DFT results

With r²SCAN+D3(BJ), we obtain for C14H16Cl2N2O6 in P-1, #2 (under 0.5 GPa pressure) an a-axis lattice constant of 4.904 Å, a b-axis length of 7.016 Å, a unit-cell edge length c of 11.63 Å, a calculated density of 1.736 g/cc, a mean distance to the closest neighbouring atom of 1.162 Å and a smallest first-neighbour distance of hydrogen of 1.019 Å. In experiments on C14H16Cl2N2O6 (P-1), a = 4.966, b = 7.477, c = 11.845 Å (single crystal, 180 K, single-crystal X-ray diffraction, on the paper's own axes).
With DFT (r2SCAN), we obtain for Zn8SeTe7 in Pmm2 an a-axis lattice constant of 4.287 Å, a b-axis length of 8.577 Å, a unit-cell edge length c of 12.09 Å, a calculated density of 5.586 g/cc, a mean distance to the closest neighbouring atom of 2.598 Å and a smallest first-neighbour distance of zinc of 2.492 Å.
With DFT (r2SCAN), we obtain for In2AlSe4 in I-4, #82 (biaxial ε_∥ = +0.75%, (001) plane) an a-axis lattice constant of 6.182 Å, a unit-cell edge length c of 10.77 Å, a calculated density of 4.619 g/cc, a mean distance to the closest neighbouring atom of 2.491 Å, a smallest first-neighbour distance of indium of 2.608 Å and a maximum distance from In to its first-shell neighbors of 2.834 Å.
With hybrid DFT (HSE06), we obtain for MgV2P2O10 in C2/m, #12 an a-axis lattice constant of 8.847 Å, a b-axis length of 6.362 Å, a unit-cell edge length c of 6.339 Å, a calculated density of 3.303 g/cc, a mean distance to the closest neighbouring atom of 1.580 Å and a lattice parameter β (conventional cell) of 101.2 deg.
Calculations on Nb5V2 in I4/mmm, #139 with DFT (r2SCAN) yield an a-axis lattice constant of 3.225 Å, a unit-cell edge length c of 22.48 Å, a calculated density of 8.046 g/cc and a mean distance to the closest neighbouring atom of 2.765 Å.
With DFT (r2SCAN), we obtain for SrCd2As2 in P-3m1, #164 an a-axis lattice constant of 4.480 Å, a unit-cell edge length c of 7.454 Å, a calculated density of 5.926 g/cc and a mean distance to the closest neighbouring atom of 2.822 Å. Measurements on SrCd2As2 (P-3m1) find a = 4.46, c = 7.42 Å.
With DFT (r2SCAN), we obtain for B6P3AsSb2 in P3m1 an a-axis lattice constant of 3.415 Å, a unit-cell edge length c of 16.78 Å, a calculated density of 4.667 g/cc and a mean distance to the closest neighbouring atom of 2.021 Å.
With hybrid DFT (HSE06), we obtain for Sr2Ca2As2Se in I4/mmm (at 1 GPa) an a-axis lattice constant of 5.200 Å, a unit-cell edge length c of 16.26 Å, a calculated density of 3.658 g/cc, a mean distance to the closest neighbouring atom of 2.845 Å and an average of the 9 shortest interatomic distances from the As site of 3.503 Å.
Calculations on MnCoZn2 in I4/mmm, #139 (under 3 GPa pressure) with DFT (r2SCAN) yield an a-axis lattice constant of 3.624 Å, a unit-cell edge length c of 7.604 Å, a calculated density of 8.136 g/cc and a mean distance to the closest neighbouring atom of 2.562 Å.
With DFT (PBEsol), we obtain for NpBr3 in P63/m an a-axis lattice constant of 7.787 Å, a unit-cell edge length c of 4.352 Å, a calculated density of 6.928 g/cc, a mean distance to the closest neighbouring atom of 3.003 Å, a smallest first-neighbour distance of bromine of 3.003 Å and a maximum distance from Br to its first-shell neighbors of 3.585 Å. Experiment gives it a = 7.917, c = 4.382 Å (diffraction) and a density of 6.61 g/cm³ (α, hexagonal).
Calculations on In5AsAlP7 in R3m with DFT (r2SCAN) yield an a-axis lattice constant of 4.192 Å, a unit-cell edge length c of 67.59 Å, a calculated density of 4.325 g/cc, a mean distance to the closest neighbouring atom of 2.481 Å, a smallest first-neighbour distance of arsenic of 2.326 Å and a maximum distance from As to its first-shell neighbors of 2.429 Å.
Calculations on AlIn2N2P in P3m1, #156 with DFT (r2SCAN) yield an a-axis lattice constant of 3.559 Å, a unit-cell edge length c of 9.083 Å, a calculated density of 5.258 g/cc, a mean distance to the closest neighbouring atom of 2.103 Å, a smallest first-neighbour distance of aluminum of 1.860 Å and a maximum distance from Al to its first-shell neighbors of 2.114 Å.
With DFT (PBEsol), we obtain for ordered Al0.625Ga0.375P0.5As0.5 in P1, #1 an a-axis lattice constant of 6.964 Å, a b-axis length of 7.018 Å, a unit-cell edge length c of 7.277 Å, a calculated density of 4.610 g/cc, a mean distance to the closest neighbouring atom of 2.542 Å and a smallest first-neighbour distance of arsenic of 2.594 Å.
Calculations on HgN2 in C2/m (at 2 GPa) with DFT (PBEsol) (remark: doubtful: the cells may differ in a second way, such as a distortion that only some of them made, so their differences needn't come from the stated change) yield an a-axis lattice constant of 3.342 Å, a b-axis length of 4.980 Å and a unit-cell edge length c of 6.645 Å.
Calculations on HgSnSe in P3m1, #156 with DFT (PBEsol) (remark: doubtful) yield an a-axis lattice constant of 4.140 Å.
With DFT (r2SCAN), we obtain for ordered Mo0.5W0.5Co2Ni in Cmmm, #65 an a-axis lattice constant of 5.103 Å, a b-axis length of 6.996 Å, a unit-cell edge length c of 5.104 Å, a calculated density of 11.54 g/cc, a mean distance to the closest neighbouring atom of 2.513 Å and a smallest first-neighbour distance of molybdenum of 2.512 Å.
With DFT (PBEsol), we obtain for MnPt3 in P4/mmm, #123 an a-axis lattice constant of 2.740 Å, a unit-cell edge length c of 7.648 Å, a calculated density of 18.52 g/cc, a mean distance to the closest neighbouring atom of 2.661 Å, a smallest first-neighbour distance of platinum of 2.635 Å and a maximum distance from Pt to its first-shell neighbors of 2.812 Å.
Calculations on ordered W0.5Mo0.5CrC in Pm, #6 with DFT (r2SCAN) yield an a-axis lattice constant of 4.547 Å, a b-axis length of 2.917 Å, a unit-cell edge length c of 5.037 Å, a calculated density of 10.15 g/cc, a mean distance to the closest neighbouring atom of 2.016 Å and a lattice parameter β (conventional cell) of 93.72 deg.
Calculations on Hf5PbSe8 in C2/m, #12 (biaxial ε_∥ = -2%, (100) plane) with r²SCAN+rVV10 yield an a-axis lattice constant of 28.75 Å, a b-axis length of 3.541 Å, a unit-cell edge length c of 6.226 Å, a calculated density of 9.108 g/cc, a mean distance to the closest neighbouring atom of 2.686 Å and a smallest first-neighbour distance of selenium of 2.610 Å.
Calculations on HfPo in P6_3/mmc, #194 with DFT (r2SCAN) yield an a-axis lattice constant of 3.758 Å, a unit-cell edge length c of 8.301 Å, a calculated density of 12.68 g/cc, a mean distance to the closest neighbouring atom of 3.002 Å and a closest interatomic contact involving hafnium of 3.002 Å. Measurements on HfPo (P63/mmc) find a = 4.058, c = 6.717 Å (NiAs type, 298 K).
With DFT (r2SCAN), we obtain for Ta5Nb in P-3m1, #164 (-0.75% [0001] uniaxial strain) an a-axis lattice constant of 4.695 Å, a unit-cell edge length c of 5.672 Å, a calculated density of 15.30 g/cc, a mean distance to the closest neighbouring atom of 2.827 Å, a smallest first-neighbour distance of niobium of 2.836 Å and a maximum distance from Nb to its first-shell neighbors of 2.861 Å.
With hybrid DFT (HSE06), we obtain for Li2CrCl4 in C2/m, #12 an a-axis lattice constant of 7.470 Å, a b-axis length of 10.07 Å, a unit-cell edge length c of 3.755 Å, a calculated density of 2.449 g/cc, a mean distance to the closest neighbouring atom of 2.433 Å and a lattice parameter β (conventional cell) of 94.17 deg.
Calculations on LuScC3N6 in R3, #146 with hybrid DFT (HSE06) yield an a-axis lattice constant of 6.134 Å, a unit-cell edge length c of 14.70 Å, a calculated density of 3.535 g/cc and a mean distance to the closest neighbouring atom of 1.404 Å.
With r²SCAN+D3(BJ), we obtain for BiSb3S2Se2Te2 in Cm, #8 an a-axis lattice constant of 19.81 Å, a b-axis length of 4.094 Å, a unit-cell edge length c of 7.089 Å, a calculated density of 6.109 g/cc, a mean distance to the closest neighbouring atom of 2.833 Å and a lattice parameter β (conventional cell) of 96.11 deg.
With r²SCAN+D3(BJ), we obtain for KOsOBr4 in C2/m an a-axis lattice constant of 13.02 Å, a b-axis length of 3.704 Å, a unit-cell edge length c of 7.691 Å, a calculated density of 5.317 g/cc, a mean distance to the closest neighbouring atom of 2.431 Å and a lattice parameter β (conventional cell) of 107.9 deg.
Calculations on RhCo in C2/m with DFT (PBEsol) yield an a-axis lattice constant of 8.565 Å, a b-axis length of 2.607 Å, a unit-cell edge length c of 4.402 Å, a calculated density of 11.16 g/cc, a mean distance to the closest neighbouring atom of 2.506 Å and a lattice parameter β (conventional cell) of 101.4 deg.
Calculations on MnFe3 in R-3m (+2.4% uniaxial strain along [0001]) with DFT (PBEsol) yield an a-axis lattice constant of 7.838 Å, a unit-cell edge length c of 2.447 Å, a calculated density of 8.513 g/cc, a mean distance to the closest neighbouring atom of 2.405 Å, a smallest first-neighbour distance of iron of 2.405 Å and a maximum distance from Fe to its first-shell neighbors of 2.447 Å.
With DFT (r2SCAN), we obtain for cubic NiP2 in Pa-3, #205 an a-axis lattice constant of 5.436 Å, a calculated density of 4.988 g/cc and a mean distance to the closest neighbouring atom of 2.205 Å. In experiments on it, a = 5.471 Å (pyrite, single crystal) and the density is 4.86 g/cm³ (pyrite, 298 K).
With DFT (r2SCAN), we obtain for W3MoCu2Co10 in P4/mmm (at 7.5 GPa) an a-axis lattice constant of 5.132 Å, a unit-cell edge length c of 6.877 Å, a calculated density of 12.51 g/cc, a mean distance to the closest neighbouring atom of 2.495 Å, a smallest first-neighbour distance of cobalt of 2.491 Å and a maximum distance from Co to its first-shell neighbors of 2.569 Å.
Calculations on CH4N2S in Pmc2_1, #26 with HSE06+D3 yield an a-axis lattice constant of 8.456 Å, a b-axis length of 5.492 Å, a unit-cell edge length c of 7.520 Å, a calculated density of 1.448 g/cc and a mean distance to the closest neighbouring atom of 1.139 Å. Experiment gives it a = 8.519 Å (123 K, diffraction, on the paper's own axes).
With DFT (r2SCAN), we obtain for RhAgNiAl5 in P3m1, #156 (under 2 GPa pressure) an a-axis lattice constant of 4.176 Å, a unit-cell edge length c of 7.868 Å, a calculated density of 5.650 g/cc, a mean distance to the closest neighbouring atom of 2.480 Å, a smallest first-neighbour distance of nickel of 2.508 Å and a maximum distance from Ni to its first-shell neighbors of 3.106 Å.
Calculations on CsRbNa2Cd2O4 in C2 with DFT (r2SCAN) yield an a-axis lattice constant of 7.264 Å, a b-axis length of 10.29 Å, a unit-cell edge length c of 6.129 Å, a calculated density of 4.945 g/cc, a mean distance to the closest neighbouring atom of 2.408 Å and a lattice parameter β (conventional cell) of 125.8 deg.